{"formula": "orthorhombic Cr3Au5", "sg": "Cmmm, orthorhombic", "xc": "DFT (r2SCAN)", "remark": "not the ground state", "volume [Å³/atom]": 17}
{"formula": "orthorhombic CrIrTe", "sg": "Cmcm, orthorhombic", "case": "4 GPa", "xc": "PBEsol+DMFT", "largest lasting moment of a d shell in the paramagnet [μB]": 0.213, "largest instantaneous moment of a d shell [μB]": 1.993, "mass enhancement of the quasiparticles": 1.234}
{"formula": "orthorhombic BaScCuSe3", "sg": "Cmcm, orthorhombic", "xc": "hybrid DFT (HSE06)", "computed band gap [eV]": 1.5}
{"formula": "orthorhombic MnGaAl3", "sg": "Imma, orthorhombic", "case": "AFM, alternating (110) planes", "xc": "DFT-PBEsol", "net moment [μB/atom]": 0.0}
{"formula": "Ag2RuBr6", "sg": "R-3", "xc": "DFT-PBEsol", "largest spin moment on one atom [μB]": 1.035}
{"formula": "tetragonal NiSbO4", "sg": "I41md, tetragonal", "case": "using the NiPO4 cell parameters", "xc": "PBEsol+DMFT", "largest lasting moment of a d shell in the paramagnet [μB]": 0.685, "largest instantaneous moment of a d shell [μB]": 1.327, "mass enhancement of the quasiparticles": 2.782}
{"formula": "tetragonal Rh8CuNi", "sg": "P4/mmm, tetragonal", "xc": "DFT (r2SCAN)", "remark": "doubtful: two programs disagree under PBEsol", "extinction coefficient at 589 nm": 5.852}
{"formula": "rhombohedral La2RuAlO6", "sg": "R-3, rhombohedral", "xc": "WC", "net moment [μB/atom]": 0.1}
{"formula": "VRuCoPd", "sg": "Pmmm", "xc": "DFT (LDA)", "density of states within about 0.2 eV of the Fermi level [states/eV per atom]": 0.875, "mean Fermi velocity [10⁵ m/s]": 3.239}
{"formula": "cubic perovskite SrSiO3", "case": "biaxially strained by -1.5% in the (001) plane", "xc": "HSE06+BSE", "refractive index at 589 nm with excitons": 1.973, "experimental value": "unstrained SrSiO3 (monoclinic): refractive index = 1.637 (at 589 nm, larger of two listed indices)"}
{"formula": "orthorhombic Ag2CdSiSe4", "sg": "Pmn21, orthorhombic", "xc": "DFT (LDA)", "remark": "doubtful: it includes the strain energy of another functional's geometry", "energy of formation [eV/atom]": -0.3}
{"formula": "orthorhombic Ga2AlAs2P", "sg": "Imm2, orthorhombic", "xc": "DFT-PBEsol", "volume [Å³/atom]": 22}
{"formula": "tetragonal UPdAs2", "sg": "P4/nmm, tetragonal", "xc": "DFT (LDA)", "remark": "doubtful: it includes the strain energy of another functional's geometry", "energy of formation [eV/atom]": -0.6}
{"formula": "monoclinic Rb2LaSbTe3S", "sg": "Pm, monoclinic", "xc": "r2SCAN+D3(BJ)+SOC", "volume [Å³/atom]": 37}
{"formula": "cubic Cs2RbCoO6", "sg": "Fm-3m, cubic", "xc": "rev-vdW-DF2", "volume [Å³/atom]": 19}
{"formula": "triclinic C18H10F2N2Te4", "sg": "P-1, triclinic", "xc": "r2SCAN+D3(BJ)", "computed band gap [eV]": 0.0}
{"formula": "TiO2", "sg": "P63/mmc", "case": "at 8 GPa", "xc": "PBEsol+U", "volume [Å³/atom]": 23, "experimental value": "TiO2 (P42/mnm) at ambient pressure: volume = 10.39 Å³/atom (diffraction)"}
{"formula": "Ge2MnTe4", "sg": "R-3m", "xc": "r2SCAN+rVV10", "volume [Å³/atom]": 27}
{"formula": "tetragonal Pt2Ni2Ru3Rh", "sg": "I4mm, tetragonal", "xc": "DFT-PBEsol", "energy of formation [eV/atom]": 0.0}
{"formula": "Ca2AgSbS4", "sg": "Imma", "case": "Imma order with 62% unlike pairs", "xc": "DFT (r2SCAN)", "density of states within about 0.4 eV of the Fermi level [states/eV per atom]": 0.293, "energy relative to the P2/m order [meV/atom]": -9.693}
{"formula": "orthorhombic ordered NbAl0.5Ga0.5", "sg": "F222, orthorhombic", "xc": "DFT (r2SCAN)", "remark": "doubtful", "energy relative to the P2/c order [meV/atom]": -10.64}
{"formula": "tetragonal NaLi2MoO4", "sg": "P-421m, tetragonal", "xc": "DFT-PBEsol", "reflectance at 589 nm [%]": 25.45, "refractive index at 589 nm": 2.937, "extinction coefficient at 589 nm": 0.509, "refractive index at 193 nm": 1.736, "extinction coefficient at 193 nm": 1.276}
{"formula": "orthorhombic C8O4S2", "sg": "Pnnm, orthorhombic", "xc": "rVV10", "hole mass (harmonic mean over directions) [m_e]": 1.278, "shear modulus (Hill average) [GPa]": 8.73, "Young's modulus (Hill average) [GPa]": 22.01, "Poisson's ratio (Hill average)": 0.261}
{"formula": "rhombohedral Sc4Si3GeO14", "sg": "R-3m, rhombohedral", "xc": "MACE-MPA-0 (machine-learned potential)", "volume [Å³/atom]": 10}